Calculated properties

C1 N1 Nb1 Ta1 [P4/mmm, no. 123] was studied in LDA, where its formation energy equals -1.00 eV per atom.
Within PW91, intermetallic SrTl [Pm3̄m, no. 221] is found to have a volume of 34.4 Å³ per atom. When SrTl (Pm-3m) is measured, the volume is 32.58 Å³/atom (diffraction).